When N$_{2}$TaV (No. 156) is calculated with GGA-PBE, the density of electronic states g(E) within roughly 0.2 eV on either side of the Fermi level is 0.436 states/eV per atom and the average Fermi velocity is 2.530 10⁵ m/s. When NbO$_{6}$Sr$_{2}$Ti (No. 123) ((001) plane strained biaxially by -1%) is calculated with AM05+U, the density of electronic states g(E) within roughly 0.2 eV on either side of the Fermi level is 0.188 states/eV per atom. When GePb$_{3}$Sn$_{2}$ (No. 44) ([100]–[010] shear strain: +1.5%) is calculated with revTPSS, the density of electronic states g(E) within roughly 0.2 eV on either side of the Fermi level is 0.248 states/eV per atom. When Ag2Ga (P-62m) (+1% biaxial strain in the (0001) plane, other dimensions held) is calculated with GGA-PBE (remark: doubtful), the density of electronic states g(E) within roughly 0.2 eV on either side of the Fermi level is 0.301 states/eV per atom. We ran GGA-PBE on ordered Zr$_{0.5}$Ti$_{0.5}$Se$_{2}$ (No. 119) (-1.5% uniaxial deformation along [100]) and found that its density of electronic states g(E) within roughly 0.2 eV on either side of the Fermi level is 0.260 states/eV per atom. When AsBiGaIn (No. 25) (fixed InGaAsSb cell) is calculated with r²SCAN (remark: doubtful), the density of electronic states g(E) within roughly 0.2 eV on either side of the Fermi level is 0.031 states/eV per atom. We ran GGA-PBEsol on V2Nb3CN4 (Immm) and found that its density of electronic states g(E) within roughly 0.2 eV on either side of the Fermi level is 0.498 states/eV per atom. We ran GGA-PBEsol on AlAuNi$_{6}$ (No. 123) and found that its density of electronic states g(E) within roughly 0.2 eV on either side of the Fermi level is 1.154 states/eV per atom, its DOS spin polarization near E$_{F}$ is -46.78 % and its largest local spin magnetic moment μ$_{spin}$ is 0.386 μ_B. When AgCu$_{5}$Sn$_{2}$ (No. 6) (+1.6% uniaxial deformation along [001]) is calculated with revPBE, the density of electronic states g(E) within roughly 0.2 eV on either side of the Fermi level is 0.253 states/eV per atom. We ran LDA on SeSnTe (No. 156) and found that its density of electronic states g(E) within roughly 0.2 eV on either side of the Fermi level is 0.513 states/eV per atom and its average Fermi velocity is 7.460 10⁵ m/s. When ordered Ta$_{0.25}$Nb$_{0.75}$As$_{0.25}$P$_{0.75}$ (No. 25) (-1.5% uniaxial deformation along [100]) is calculated with RPBE (remark: doubtful), the density of electronic states g(E) within roughly 0.2 eV on either side of the Fermi level is 0.126 states/eV per atom. When Cd$_{2}$ISb (No. 166) (fixed Cd$_{2}$AsI cell) is calculated with GGA-PBE, the density of electronic states g(E) within roughly 0.2 eV on either side of the Fermi level is 0.293 states/eV per atom and the average Fermi velocity is 7.749 10⁵ m/s. When CGeSiSn (No. 25) is calculated with GGA-PBE, the density of electronic states g(E) within roughly 0.2 eV on either side of the Fermi level is 0.299 states/eV per atom and the average Fermi velocity is 7.896 10⁵ m/s. When Sr2TiVO6 (P4/mmm) is calculated with LDA, the density of electronic states g(E) within roughly 0.2 eV on either side of the Fermi level is 0.264 states/eV per atom, the DOS spin polarization near E$_{F}$ is 30.41 % and the largest local spin magnetic moment μ$_{spin}$ is 0.444 μ_B. We ran LDA on MoW$_{2}$ (No. 67) ((001) plane strained biaxially by +1.2%) and found that its density of electronic states g(E) within roughly 0.2 eV on either side of the Fermi level is 0.518 states/eV per atom, its strain-induced change in total energy is 6.748 meV atom⁻¹ and its ⟨σ$_{∥}$⟩ (tension positive) is 6.166 GPa. As measured, AlNi (Pm-3m) has a shear modulus of 70 GPa (single crystal, aggregate average of measured single-crystal constants). As measured, unstrained AlNi (Pm-3m) has a C12 of 143.2 GPa (single crystal) and a C44 of 112.1 GPa (single crystal). As measured, unstrained AlNi (B2, Pm-3m) has a C11 of 211.5 GPa. As measured, unstrained AlNi (Pm-3m) has a Young's modulus of 195 GPa (single crystal, scanning acoustic microscopy and depth-sensing indentation). We ran LDA on B2 AlNi (fixed RuAl cell) and found that its density of electronic states g(E) within roughly 0.2 eV on either side of the Fermi level is 0.444 states/eV per atom, its isotropic shear modulus μ (Hill approximation) is 53.64 GPa, its E$_{VRH}$ is 136.6 GPa, its C$_{11}$ is 137.2 GPa, its C$_{12}$ is 81.95 GPa and its C$_{44}$ is 83.48 GPa.